PBEsol gives monoclinic Fe₂AuC [C2/m, no. 12] a volume of 11.2 Å³ per atom.
evGW0@PBEsol gives 2H-MoTe₂ a theoretical smallest direct gap of 1.397 eV. Measurements on MoTe2 (P63/mmc) find a smallest direct gap of 1.03 eV (room-temperature photoluminescence).
vdW-DF-cx gives orthorhombic YMn₂Si₂ [Fmmm, no. 69] a density of states within about 0.4 eV of the Fermi level of 0.645 states/eV per atom, a spin polarisation near the Fermi level of -7.13 % and a largest spin moment on one atom of 1.902 μB. As measured, YMn2Si2 (phase not stated) has an ordered moment of 1.8 μB (for Mn, 80 K, approximate, common to the compound series, neutron diffraction).
HSE06 predicts that hexagonal VMo₃Ru₄ [P-6m2, no. 187] has a theoretical band gap of 0.00 eV.
HSE06 gives trigonal Hf₂Mo₃VC₆ [P3m1, no. 156] (using the Hf₂Ta₃VC₆ cell parameters) a theoretical band gap of 0.00 eV.
HSE06 gives Ga2Al4InP7 [Cm] a volume of 21.2 Å³ per atom.
HSE06 gives RhIn2 [Fm-3m] (on the lattice of AuIn2) a lowest optical phonon at the zone centre (negative if imaginary) of 106.8 cm⁻¹.
LDA predicts that monoclinic K₂HfBr₆ [C2/m, no. 12] (remark: doubtful) has a hole mass (harmonic mean over directions) of 1.463 m_e.
PBEsol predicts that tetragonal ordered Sr₀.₅Ca₀.₅O [P4/mmm, no. 123] has an energy relative to the R-3m structure of 24.06 meV/atom.
MACE-MPA-0 (machine-learned potential) predicts that tetragonal ordered In₀.₇₅Ga₀.₂₅Sb [I-42m, no. 121] has a lowest optical phonon at the zone centre (negative if imaginary) of 47.44 cm⁻¹.
rVV10 predicts that rhombohedral Sb₄Se₃ [R-3m, no. 166] (under uniaxial strain of -1% in the [1-100] direction) has a lowest optical phonon at the zone centre (negative if imaginary) of 28.46 cm⁻¹.
r2SCAN+D4 predicts that rhombohedral ordered Hg₀.₄Cd₀.₆S₀.₈Se₀.₂ [R3m, no. 160] (remark: doubtful: the gap is so narrow that the bands may be inverted) has a hole mass (harmonic mean over directions) of 0.162 m_e.
PET-OMat-S+D3(BJ) (machine-learned potential) gives rhombohedral ordered Mg₀.₅Zn₀.₅O [R3m, no. 160] (under uniaxial strain of -3% in the [11-20] direction) an energy relative to the unstrained cell of 4.377 meV/atom and a uniaxial stress, positive in tension of -3.977 GPa.
PBEsol predicts that tetragonal Mg₂ZnSe₂Te [I-4m2, no. 119] (using the Cd₂ZnSe₂Te cell parameters) has a lowest optical phonon at the zone centre (negative if imaginary) of 50.25 cm⁻¹.
PBEsol gives In4AlAsSb4 [R3m] a shear modulus (Hill average) of 22.15 GPa, a Young's modulus (Hill average) of 57.37 GPa, an elastic constant C11 of 79.74 GPa, an elastic constant C12 of 32.86 GPa, an elastic constant C13 of 26.91 GPa and an elastic constant C33 of 86.50 GPa.
r²SCAN gives tetragonal InBi [P4/nmm, no. 129] (remark: doubtful: it relaxed to a cell whose proportions differ from the given one's by over 8%; without LO-TO splitting) a highest zone-center phonon frequency of 136 cm⁻¹.
r²SCAN predicts that tetragonal TiVRu₂ [P4/mmm, no. 123] has a bulk modulus of 251 GPa.
PBEsol predicts that orthorhombic ordered Ga₀.₄Al₀.₆P₀.₈As₀.₂ [Imm2, no. 44] has a volume of 20.8 Å³ per atom.
PET-OMat-S (machine-learned potential) predicts that trigonal InYAl₄ [P-3m1, no. 164] has a lowest optical phonon at the zone centre (negative if imaginary) of 34.66 cm⁻¹.
PBEsol predicts that orthorhombic HfTi₂Cu₂NiAl₃ [Amm2, no. 38] has an elastic Debye temperature of 451.7 K.
MACE-MPA-0 (machine-learned potential) predicts that CaPdAs2O6 [R3] has a volume of 15.8 Å³ per atom.
PBEsol gives Hg2CuTi-type Ti₂CoGa a formation energy of -0.30 eV per atom.
HISS gives cubic Ti₃Ag [Pm-3n, no. 223] (biaxial ε_∥ = -2%, (001) plane) a volume of 16.3 Å³ per atom. Measurements on unstrained Ti3Ag (P4/mmm) find a volume of 17.31 Å³/atom (diffraction).
r2SCAN+D3(BJ) predicts that rhombohedral AsSeCl [R3m, no. 160] has a formation energy of -0.43 eV per atom.
HSE06 predicts that hexagonal Ti₄Al₃ [P6/mmm, no. 191] (under +3% shear between [1-100] and [0001]) has a lowest optical phonon at the zone centre (negative if imaginary) of 152.3 cm⁻¹.
mBEEF predicts that orthorhombic Ca₂Zn₃ [Immm, no. 71] has a density of states within about 0.2 eV of the Fermi level of 0.549 states/eV per atom.
LDA predicts that tetragonal AgZr₃ [I4/mmm, no. 139] has a density of states within about 0.2 eV of the Fermi level of 1.059 states/eV per atom and a mean Fermi velocity of 2.971 10⁵ m/s.
r²SCAN gives InNbO4 [P2/c] a lowest optical phonon at the zone centre (negative if imaginary) of 119.1 cm⁻¹, a mean lattice thermal conductivity at 300 K of 9.779 W/(m K) and a mean lattice thermal conductivity at 300 K with a single isotope of each element of 9.786 W/(m K).
r²SCAN gives trigonal CaSn₂ [P-3m1, no. 164] a volume of 30.4 Å³ per atom.
HSE06 predicts that tetragonal ordered Al₀.₇₅In₀.₂₅Te [I-42m, no. 121] (remark: doubtful: the cell and its end members may not have kept one structure) has an energy of mixing from InTe and AlTe in the I4/mcm structure of 95.40 meV/atom.
r²SCAN predicts that scheelite-type CaWO₄ has a lattice constant a of 5.242 Å, a lattice constant c of 11.34 Å, a density of 6.136 g/cm³, a mean distance to the nearest neighbour of 1.897 Å, a shortest distance from O to its first shell of neighbours of 1.789 Å and a longest distance from O to its first shell of neighbours of 1.789 Å. Measurements on CaWO4 (I41/a) find a = 5.243, c = 11.376 Å (scheelite, single crystal, single-crystal X-ray diffraction) and a density of 6060 kg/m³, or 6.06 g/cm³.
r2SCAN+rVV10 predicts that monoclinic Sr₃Mg₂CoO₆ [C2, no. 5] has a largest spin moment on one atom of 2.416 μB and an energy of mixing from SrMgO2 and SrCoO2 in the P3121 structure of -2.672 meV/atom.